Calculated properties

With GGA-PBE, we obtain for W3Al in Immm, no. 71 (+1.2% uniaxial strain along [001]) a volume of 15.9 Å³/atom.
Calculations on Na6VWO8 in P2, no. 3 with GGA-PBEsol yield a volume of 11.6 Å³/atom.
Calculations on AgHgSbS3 in Cc, no. 9 with mBJ yield a hole mass (harmonic mean over directions) of 0.903 m_e.
Calculations on Al in Ia-3, no. 206 (at 2.5 GPa) with GGA-PBE yield a volume of 22.5 Å³/atom. When Al (Fm-3m) at ambient pressure is measured, the volume is 16.60 Å³/atom (diffraction).
With GGA-PBE, we obtain for CoCu in R-3m a volume of 11.5 Å³/atom.
Calculations on Fe2Pt3Ni3 in P4mm, no. 99 (-1% biaxial strain in the (001) plane) with PET-OMat-S (machine-learned potential) yield a volume of 12.9 Å³/atom.
With GGA-PBEsol, we obtain for Rb2AuSbI6 in P4/mmm, no. 123 a density of 5.064 g/cm³, a mean distance to the nearest neighbour of 3.123 Å, a lattice constant a of 5.881 Å, a lattice constant c of 11.86 Å and a mean distance from the Au site to its 6 nearest neighbours of 2.937 Å.
Calculations on defect chalcopyrite ZnIn2Te4 (at 6 GPa) with HSE06@PBE yield a computed smallest direct gap of 1.184 eV. In experiments on ZnIn2Te4 (I-4) at ambient pressure, the smallest direct gap is 1.87 eV (reflectivity).
With GGA-PBEsol, we obtain for Ni6GaSn in P-6m2, no. 187 (+3.6% biaxial strain in the (0001) plane, other dimensions held) a computed band gap of 0.00 eV.
Calculations on Ca2ZrMnBi4 in P-4m2, no. 115 with GGA-PBE yield a density of states within about 0.2 eV of the Fermi level of 0.535 states/eV per atom, a spin polarisation near the Fermi level of -55.98 % and a largest spin moment on one atom of 3.571 μB.
With GGA-PBEsol, we obtain for PaIr3 in Pm-3m, no. 221 a volume of 16.5 Å³/atom. Experimentally, PaIr3 (Pm-3m) has a volume of 16.57 Å³/atom (diffraction).
Calculations on a two-dimensional structure of In2SeS (+1.2% biaxial strain in its plane) with GGA-PBEsol (remark: without LO-TO splitting) yield a top optical phonon of 266 cm-1.
With r2SCAN+rVV10, we obtain for PdSeS in P21/c (+1% uniaxial strain along [001]) a lowest optical phonon at the zone centre (negative if imaginary) of 23.68 cm⁻¹.
Calculations on Li3Sb in Fm-3m (+2.4% biaxial strain in the (111) plane, other dimensions held) with GGA-PBEsol yield a computed band gap of 0.62 eV. Experimentally, unstrained Li3Sb (β, Fm-3m) has a band gap of 1.25 eV.
With LAK, we obtain for CoRhPdSn in F-43m (at 15 GPa) a net moment of 0.54 μB/atom.
Calculations on TaNbN in P3m1, no. 156 with GGA-PBE yield a computed band gap of 0.00 eV.
Calculations on LiVO2 in R-3m, no. 166 (-1% uniaxial strain along [0001]) with GGA-PBEsol yield a mean transverse strain of 0.207 %.
With r²SCAN, we obtain for ZrCu in Pm-3m, no. 221 (+1.5% biaxial strain in the (001) plane) a density of states within about 0.2 eV of the Fermi level of 1.382 states/eV per atom, a mean Fermi velocity of 2.924 10⁵ m/s, an energy relative to the unstrained cell of 1.081 meV/atom and a mean in-plane stress, positive in tension of 0.928 GPa.
Calculations on TaAs in P63mc, no. 186 with r²SCAN yield a density of states within about 0.2 eV of the Fermi level of 1.143 states/eV per atom and a mean Fermi velocity of 3.807 10⁵ m/s.
With WC, we obtain for TaV2MoO6 in R3, no. 146 a density of states within about 0.2 eV of the Fermi level of 0.419 states/eV per atom, a spin polarisation near the Fermi level of 75.73 % and a largest spin moment on one atom of 1.169 μB.
With GGA-PBEsol, we obtain for LiFeF4 in I41/amd, no. 141 (at 2.5 GPa) (remark: not the ground state) a largest spin moment on one atom of 4.124 μB.
With PBE+U, we obtain for Cr2Al4O9 in Pbam, no. 55 a lattice constant a of 7.039 Å, a lattice constant b of 8.153 Å and a lattice constant c of 5.754 Å.
Calculations on Fe6PtCo in P4/mmm with PW91 yield a net moment of 2.24 μB/atom.
Calculations on PdAl in Pnma, no. 62 with r²SCAN yield a volume of 14.4 Å³/atom.
Calculations on CuWMoAl in F-43m, no. 216 with EAM (force field) (remark: without LO-TO splitting) yield a top optical phonon of 273 cm-1.
Calculations on TiO2 in P3121 (-0.5% uniaxial strain along [11-20]) with r²SCAN yield a volume of 19.7 Å³/atom. When unstrained TiO2 (P42/mnm) is measured, the volume is 10.40 Å³/atom (diffraction).
Calculations on Ga3Al4P2As5 in Cm (-1% biaxial strain in the (010) plane) with GGA-PBEsol yield a volume of 21.8 Å³/atom.
With MACE-MPA-0 (machine-learned potential), we obtain for Cd4SeTe3 in P3m1, no. 156 (remark: without LO-TO splitting) a top optical phonon of 170 cm-1.
Calculations on LiNb2O5 in Pnma, no. 62 with r²SCAN yield a density of 4.222 g/cm³, a mean distance to the nearest neighbour of 1.886 Å, a lattice constant a of 7.699 Å, a lattice constant b of 7.160 Å, a lattice constant c of 7.784 Å and a mean distance from the Nb site to its first shell of neighbours of 1.871 Å.
Calculations on body-centered cubic Nb (at 2 GPa) with GGA-PBEsol yield a volume of 17.2 Å³/atom. Measurements on Nb (Im-3m) at ambient pressure find a volume of 17.98 Å³/atom (diffraction).
Calculations on BaSnO2 in P4mm, no. 99 with rev-vdW-DF2 yield a volume of 18.5 Å³/atom.
With vdW-DF-C09, we obtain for La2NiAlO6 in P4/mmm, no. 123 (remark: doubtful: it includes the strain energy of another functional's geometry) an energy of formation of -3.06 eV/atom.